DFT results

Q: What does r²SCAN give for AgSiAsS4 (P21)?
A: The computed electronic band gap is 2.16 eV.

Q: What does HSE06 give for Zn2NBr (Pna21)?
A: The computed electronic band gap is 3.30 eV.
When Zn2NBr (Pna21) is measured, the band gap is 3.28 eV.

Q: What does r²SCAN+rVV10 give for KBe4As3 (P4/mmm)?
A: The computed electronic band gap is 0.74 eV.

Task: estimate the DD-r²SCANH with spin-orbit coupling result for CsCu3Se2 (C2/m).
Answer: computed electronic band gap 1.29 eV

Q: What does HSE06 give for K2SnBi (Pbcm)?
A: The computed electronic band gap is 0.00 eV.

Q: What does HSE06 give for MgCdTe2 (R3m)?
A: The computed electronic band gap is 2.16 eV.

Q: What does r²SCAN give for CaMg3Zn2P4 (P-3m1)?
A: The computed electronic band gap is 1.08 eV.

Q: What does r²SCAN+U give for Ag2NiPdF6 (R-3)?
A: The computed electronic band gap is 2.01 eV.